Calculated properties

Calculations on GePt₂SiTi₂ (space group P4̄m2) with DFT-PBEsol (remark: without LO-TO splitting) yield a highest-frequency Γ mode without LO–TO splitting of 340 cm-1.
Calculations on Hf₃Sn₂Ti (space group Fmm2) with DFT-PBEsol (remark: without LO-TO splitting) yield a highest-frequency Γ mode without LO–TO splitting of 274 cm-1.
Calculations on Cu₄Si (space group I4/m) (+1.5% uniaxial strain along [001]) with DFT-HSE06 (remark: without LO-TO splitting) yield a highest-frequency Γ mode without LO–TO splitting of 265 cm-1.
With DFT-PBEsol, we obtain for Ni₆SbSn (space group P6̄m2) (remark: without LO-TO splitting) a highest-frequency Γ mode without LO–TO splitting of 270 cm-1.
Calculations on L21 Fe₂GaV (-0.75% biaxial strain in the (001) plane) with DFT-r2SCAN (remark: without LO-TO splitting) yield a highest-frequency Γ mode without LO–TO splitting of 324 cm-1.
Calculations on CdSe₄Zn₃ (space group P4̄m2) with DFT-HSE06 (remark: without LO-TO splitting) yield a highest-frequency Γ mode without LO–TO splitting of 231 cm-1.
Calculations on TiSiC2 (space group R3m) (at 6 GPa) with DFT-PBEsol (remark: without LO-TO splitting) yield a highest-frequency Γ mode without LO–TO splitting of 783 cm-1.
With DFT (LDA), we obtain for hexagonal GaTe (space group P63/mmc) (+2.4% uniaxial strain along [1-100]) (remark: without LO-TO splitting) a highest-frequency Γ mode without LO–TO splitting of 291 cm-1. As measured, GaTe (P63/mmc) has a highest zone-centre phonon of 287.3 cm⁻¹ (film, 9 nm, Raman).
With MACE-MPA-0 (machine-learned potential), we obtain for AlB₂GaO₇Sr (space group R3) (remark: without LO-TO splitting) a highest-frequency Γ mode without LO–TO splitting of 1234 cm-1.
With PET-OMat-S (machine-learned potential), we obtain for Ti2TaWC4 (space group P2/m) (remark: without LO-TO splitting) a highest-frequency Γ mode without LO–TO splitting of 714 cm-1.
With DFT-r2SCAN, we obtain for AlMoNbTi (space group P4mm) (remark: without LO-TO splitting) a highest-frequency Γ mode without LO–TO splitting of 314 cm-1.
Calculations on Lu₂PtRu₃ (space group R3̄m) with DFT-r2SCAN (remark: without LO-TO splitting) yield a highest-frequency Γ mode without LO–TO splitting of 269 cm-1.
Calculations on double perovskite Ba₂MgO₆Te with DFT-r2SCAN (remark: without LO-TO splitting) yield a highest-frequency Γ mode without LO–TO splitting of 722 cm-1. In the lab, Ba2MgO6Te (Fm-3m) shows a highest zone-centre phonon of 724 cm⁻¹ (powder, Raman).
With DFT-PBEsol, we obtain for SSbZn (space group Pmn2₁) (remark: without LO-TO splitting) a highest-frequency Γ mode without LO–TO splitting of 353 cm-1.
Calculations on Ti3Pt4 (space group I4/mmm) (+0.8% uniaxial strain along [100]) with DFT-r2SCAN (remark: without LO-TO splitting) yield a highest-frequency Γ mode without LO–TO splitting of 272 cm-1.
Calculations on Co₃HfIn₃Zn₃Zr₂ (space group Imm2) (+1% biaxial strain in the (001) plane) with PET-MAD-S 1.6 (machine-learned potential) (remark: without LO-TO splitting) yield a highest-frequency Γ mode without LO–TO splitting of 227 cm-1.
Calculations on VRh2Ga (space group P4/mmm) with PET-MAD-S 1.6 (machine-learned potential) (remark: without LO-TO splitting) yield a highest-frequency Γ mode without LO–TO splitting of 276 cm-1.
Calculations on AuGaSn (space group F-43m) with DFT-r2SCAN (remark: without LO-TO splitting) yield a highest-frequency Γ mode without LO–TO splitting of 132 cm-1.
Calculations on NiAs-type titanium(II) selenide (space group P6₃/mmc) with DFT-HSE06 (remark: without LO-TO splitting) yield a highest-frequency Γ mode without LO–TO splitting of 279 cm-1.
With PET-OMat-S (machine-learned potential), we obtain for Rh₃Sn₂Sr (space group P6mm) (remark: without LO-TO splitting) a highest-frequency Γ mode without LO–TO splitting of 233 cm-1.
Calculations on L12 CoPt₃ (+3.6% shear strain between [110] and [001]) with PET-OMat-S (machine-learned potential) (remark: without LO-TO splitting) yield a highest-frequency Γ mode without LO–TO splitting of 195 cm-1.
Calculations on CaGe (space group Cmcm) (+1.5% biaxial strain in the (001) plane) with MACE-MPA-0 (machine-learned potential) (remark: without LO-TO splitting) yield a highest-frequency Γ mode without LO–TO splitting of 201 cm-1.
With DFT-PBEsol, we obtain for Cu₂PbS₄Zn (space group I4̄) (remark: without LO-TO splitting) a highest-frequency Γ mode without LO–TO splitting of 306 cm-1.
Calculations on Al5AsSb4 (space group R3m) (+2% uniaxial strain along [1-100]) with DFT-HSE06 (remark: without LO-TO splitting) yield a highest-frequency Γ mode without LO–TO splitting of 361 cm-1.